DFT results

Pb<sub>3</sub>HgS<sub>4</sub> (P3m1) / r2SCAN meta-GGA / theoretical E<sub>g</sub>: 1.03 eV
CsVMo2O8 (P-3m1), at 2 GPa / HSE03 / theoretical E<sub>g</sub>: 0.00 eV
Hg<sub>4</sub>Se<sub>3</sub>Te (Cm) / GGA-PBEsol / theoretical E<sub>g</sub>: 0.00 eV
YAl<sub>3</sub>Ga<sub>2</sub>N<sub>6</sub> (P3m1) / GGA-PBEsol / theoretical E<sub>g</sub>: 0.55 eV
Ti<sub>2</sub>WSi<sub>2</sub>Ge<sub>4</sub> (C2), +0.8% [010] uniaxial strain / optB88-vdW / theoretical E<sub>g</sub>: 0.00 eV
defect chalcopyrite cadmium indium telluride / PBEsol0 / theoretical E<sub>g</sub>: 2.03 eV [measured: band gap = 1.2 eV (295 K, photocurrent spectroscopy)]
InGa<sub>2</sub>AlO<sub>6</sub> (R3) / revPBE+D3(BJ) / theoretical E<sub>g</sub>: 2.52 eV
Al4PAs3 (Pmm2) / HSE06@PBE / theoretical E<sub>g</sub>: 1.96 eV
TiMoGe<sub>2</sub> (P-6m2), under biaxial strain of +2.4% in the (0001) plane, other dimensions fixed / DFT-LDA / theoretical E<sub>g</sub>: 0.00 eV
CrVTe<sub>4</sub> (P2/m) / rev-vdW-DF2 / theoretical E<sub>g</sub>: 0.00 eV
GaAl2BP4 (Pm), +2% biaxial strain in the (001) plane / HSE06@PBE / theoretical E<sub>g</sub>: 1.57 eV
Ag3Au3Sb2 (R3m), at 8 GPa / GGA-PBEsol / theoretical E<sub>g</sub>: 0.00 eV
CoNiCuAl<sub>3</sub> (Amm2), sheared by +1.5% between the [100] and [001] axes / GGA-PBEsol / theoretical E<sub>g</sub>: 0.00 eV
SnSiO<sub>4</sub> (Pnc2), sheared by +2.25% between the [001] and [010] axes / PBE0 / theoretical E<sub>g</sub>: 4.54 eV
defect chalcopyrite cadmium selenogallate, (110)-plane biaxial strain: +2% / GLLB-SC / theoretical E<sub>g</sub>: 2.36 eV [measured: unstrained CdGa2Se4 (defect chalcopyrite, I-4): band gap = 2.43 eV (298 K)]
In<sub>3</sub>GaS<sub>4</sub>, 2D sheet, +0.5% in-plane biaxial strain / HSE03 / theoretical E<sub>g</sub>: 2.60 eV
CdMgSSe (P3m1), (0001)-plane biaxial strain: +1.5% / HSE06@PBE / theoretical E<sub>g</sub>: 2.41 eV
CoCl2, sheet, +1% uniaxial strain in its plane, at right angles to a shortest lattice vector / HSEsol / theoretical E<sub>g</sub>: 3.96 eV
CdI2-type hafnium(IV) selenide / GW (G0W0@PBE) / theoretical E<sub>g</sub>: 0.96 eV [measured: band gap = 1.13 eV]
TaPtSi2 (P4/mmm) / GGA-PBE / theoretical E<sub>g</sub>: 0.00 eV
tin(II) oxide (SnO) (Cmc2<sub>1</sub>), at 2 GPa / HSE06@PBE / theoretical E<sub>g</sub>: 1.83 eV [measured: SnO (P4/nmm) at ambient pressure: band gap = 0.7 eV (indirect, approximate)]
InGa<sub>3</sub>N<sub>4</sub> (P3m1) / GW (G0W0@PBE) / theoretical E<sub>g</sub>: 1.49 eV [measured: InGa3N4 (alloy, P63mc): band gap = 2.55 eV (film, 105 nm, 295 K, optical transmission)]
Hg<sub>6</sub>SeS<sub>2</sub>Te<sub>3</sub> (P31m), at the lattice parameters of Cd<sub>6</sub>SeS<sub>2</sub>Te<sub>3</sub> / HSE06 hybrid DFT / theoretical E<sub>g</sub>: 0.00 eV
β-H<sub>2</sub>CdO<sub>2</sub>, (0001)-plane biaxial strain: +1% / PBE+D3(BJ) / theoretical E<sub>g</sub>: 1.64 eV [measured: H2CdO2 (P-3m1): band gap = 4.45 eV (nanostructure, 40 nm, optical absorption)]
Ga<sub>2</sub>Te<sub>2</sub>S, 2D sheet / r2SCAN meta-GGA / theoretical E<sub>g</sub>: 0.00 eV
rock-salt lead monoselenide, +1.6% [110] uniaxial strain / GW (G0W0@PBE) / theoretical E<sub>g</sub>: 0.34 eV [measured: unstrained PbSe (Fm-3m): band gap = 0.27 eV (powder, diffuse reflectance)]
WMoTe4 (P-6m2) / HSE06@PBE / theoretical E<sub>g</sub>: 1.11 eV
cubic perovskite barium zirconium oxide, under 8 GPa pressure, initially orthorhombic Amm2 / HSE06@PBE / theoretical E<sub>g</sub>: 5.13 eV [measured: BaZrO3 (cubic perovskite, Pm-3m) at ambient pressure: band gap = 4.8 eV (powder, UV-visible spectroscopy)]
Rb<sub>2</sub>PtC<sub>2</sub> (P-3m1) / HSE06@PBE / theoretical E<sub>g</sub>: 1.88 eV
SrCd (Pm-3m) / PBE+D3 / theoretical E<sub>g</sub>: 0.00 eV
LaTiAl4 (P6/mmm), +4.5% uniaxial strain along [11-20] / PW91 / theoretical E<sub>g</sub>: 0.00 eV
Mn<sub>6</sub>AgZnN<sub>2</sub> (P4/mmm), +3% uniaxial deformation along [110], cell otherwise fixed / DFT-LDA / theoretical E<sub>g</sub>: 0.00 eV